Benchmark for Na3FeO3 (Cc)

### Volume
| source | value | notes |
|---|---|---|
| r2SCAN+U | 13.67 Å³/atom | calculated |
| expt. | 14.05 Å³/atom | diffraction |